Computed values

Boltzmann equation in the hybrid HSE06 gives Cs₂ZnZrSe₄ in Fddd (temperature: 300) a mean lattice thermal conductivity at 300 K by the Boltzmann equation in HSE06 of 0.458 W/(m K), a lattice thermal conductivity in its worst direction at 300 K by the Boltzmann equation in HSE06 of 0.16 W/(m K), a ratio of the best direction's lattice thermal conductivity to the worst's at 300 K by the Boltzmann equation in HSE06 of 6.23, a mean width of the phonons, as a share of their frequency, at 300 K by the Boltzmann equation in HSE06 of 6.97 % and a share of the lattice thermal conductivity that is tunnelling between modes at 300 K by the Boltzmann equation in HSE06 of 20.42 %.
r²SCAN predicts that Ti₅Bi₄ in I4/m has a density of 8.28 g/cm³, an energy above competing phases of -22 meV/atom, a cohesive energy of 3.88 eV/atom and a states at Fermi level of 0.54 per eV per atom.
DEVSIM and ngspice, from AMSET on HSE06's bands predicts that Sc2CBr2 in R-3m (level: amset-hse06, length: 12, thickness: 3, oxide: 0.7, gates: 2, supply: 0.6, off: -8) has a delay of one stage of the ring of 7.7 ps and an energy that one stage of the ring takes in a cycle of 2.39 fJ.
r2SCAN+rVV10 predicts that Ba₂Sn₂Bi in Cmmm has a shear modulus of 17 GPa and a Young's modulus of 45 GPa.
HSE predicts that BiInS₃ in Pnma has a theoretical least direct gap of 2.41 eV. Experimentally, BiInS3 (Pnma) has a band gap of 1.3 eV (film, 500 nm, optical absorption).
Boltzmann equation in the hybrid HSE06, with Te's mass set to 32.1 predicts that BaYCuTe3 in Cmcm (temperature: 300, mass of: Te, mass: 32.1) has a share of the lattice thermal conductivity that is tunnelling between modes at 300 K by the Boltzmann equation in HSE06, with one element's mass changed of 8.36 %, a share of the heat-carrying phonons' scattering that is by four-phonon collisions at 300 K by the Boltzmann equation in HSE06, with one element's mass changed of 17.6 %, a free path beyond which half of the heat is carried at 300 K by the Boltzmann equation in HSE06, with one element's mass changed of 13.1 nm, a lattice thermal conductivity along a at 300 K by the Boltzmann equation in HSE06, with one element's mass changed of 2.42 W/(m K), a lattice thermal conductivity along b at 300 K by the Boltzmann equation in HSE06, with one element's mass changed of 0.99 W/(m K) and a lattice thermal conductivity along c at 300 K by the Boltzmann equation in HSE06, with one element's mass changed of 1.24 W/(m K).
r²SCAN gives MoFe₂B₄ in Immm a volume of 8.4 Å³ per atom. When MoFe2B4 (Immm) is measured, the volume is 8.47 Å³/atom (diffraction).
r2SCAN with the coupling to phonons predicts that Mg2In7 in P-31m has a Sommerfeld coefficient γ in r2SCAN, with any correction for spin-orbit coupling of 15.44 mJ/(mol K²).
HSE06+D3 gives RbSbBrF₃ in P1̄ an energy of formation of -2.29 eV per atom.
Boltzmann equation in r2SCAN, with Zn's mass set to 200.6 gives ordered Cd₀.₈Zn₀.₂S in R3m (temperature: 300, mass of: Zn, mass: 200.6) a mean lattice thermal conductivity at 300 K by the Boltzmann equation in r2SCAN, with one element's mass changed of 6.12 W/(m K), a lattice thermal conductivity in its best direction at 300 K by the Boltzmann equation in r2SCAN, with one element's mass changed of 6.47 W/(m K), a lattice thermal conductivity in its worst direction at 300 K by the Boltzmann equation in r2SCAN, with one element's mass changed of 5.42 W/(m K), a ratio of the best direction's lattice thermal conductivity to the worst's at 300 K by the Boltzmann equation in r2SCAN, with one element's mass changed of 1.19, a mean lattice thermal conductivity with one isotope of each element at 300 K by the Boltzmann equation in r2SCAN, with one element's mass changed of 6.36 W/(m K) and a mean width of the phonons, as a share of their frequency, at 300 K by the Boltzmann equation in r2SCAN, with one element's mass changed of 1.29 %.
DD-r2SCANH with spin-orbit coupling gives YSGG garnet a theoretical band gap of 6.67 eV.
r²SCAN gives CaLa₂In₃ in P4/mmm a volume of 30.1 Å³ per atom.
r²SCAN gives NbNi15Al4 in P4/mmm a bulk modulus of 208 GPa.
HSE gives Na₂Ca₃I₈ in R3̄m a volume of 42.5 Å³ per atom.
r²SCAN predicts that Fe₇Co in Im3̄m (wavelength: 633, thickness: 10) has a yellowness b* of 0.0, a chroma C* of 1, a share of sunlight that a flat surface absorbs of 39 %, a transmittance of daylight through a film 10 nm thick of 24 %, a width of the hyperbolic range of photon energy of 0.00 eV and a contrast of the reflectance between polarisations at 633 nm of 0 points.
r²SCAN predicts that the CaTi₂SnO₆(210) surface in Pmn2₁ has a surface energy of 0.79 J/m².
r²SCAN gives LiSrIn₄ in Cmcm a volume of 25.6 Å³ per atom.
r²SCAN predicts that aluminum monoselenide in R3m has a bulk modulus of 22 GPa.
r²SCAN gives GdV₆Sn₆ in P6/mmm a shear modulus of 77 GPa and a Young's modulus of 180 GPa.
r²SCAN predicts that CuCd₂InS₄ in I4̄2m has a bulk modulus of 66 GPa.
GGA-PBEsol gives Ti3Si in P42/n (wavelength: 633, thickness: 10) a mean absorption of a small sphere in water from 400 to 700 nm of 14.8 μm² per μm³, a mean absorption of a small sphere in water from 700 to 1350 nm of 5.0 μm² per μm³ and a mean ε2 of the transitions between bands from 800 to 2500 nm of 42.4.
r²SCAN predicts that Ca3Mg4In4 in Immm has a volume of 26.9 Å³ per atom.
r²SCAN gives AgCdAlTe₃ in C222 a volume of 32.1 Å³ per atom.
r2SCAN, without spin-orbit coupling, at 300 K gives CuGa₃P₂Se₂ in P4̄m2 a density-of-states mass of the electrons of 0.13 mₑ and a density-of-states mass of the holes of 1.71 mₑ.
Boltzmann equation in r2SCAN+U predicts that CaMnB₂O₅ in P2₁/c has a share of the lattice thermal conductivity that is tunnelling between modes at 300 K by the Boltzmann equation in r2SCAN+U of 30.00 % and a mean width of the phonons, as a share of their frequency, in r2SCAN+U at 300 K of 2.7 %.
anisotropic Eliashberg theory in r2SCAN gives La₂PdCu₃ in Imm2 (spin-orbit: if heavy) a superconducting temperature by anisotropic Eliashberg theory in r2SCAN, with any correction for spin-orbit coupling of 1.5 K.
r²SCAN predicts that the ScCu₂(112) surface in I4/mmm has a work function of 3.05 eV.
r2SCAN+U gives BaCuInF₇ in C2/c a theoretical least direct gap of 3.69 eV.
r2SCAN, with independent particles predicts that Ti₂WGa in P4/mmm has a film's extinction coefficient k at 193 nm of 2.78, a film's refractive index n at 193 nm of 1.31 and a thickness for an optical density of 3 at 193 nm of 39 nm.
HSE gives RbLuMgS₃ in Cmcm a theoretical least direct gap of 4.09 eV.
r2SCAN+U+rVV10 gives SnTe₅ in P2/m a volume of 32.2 Å³ per atom.
r2SCAN+rVV10 gives the (100) surface of LiRuIn2 in Fm-3m a work function of 3.55 eV.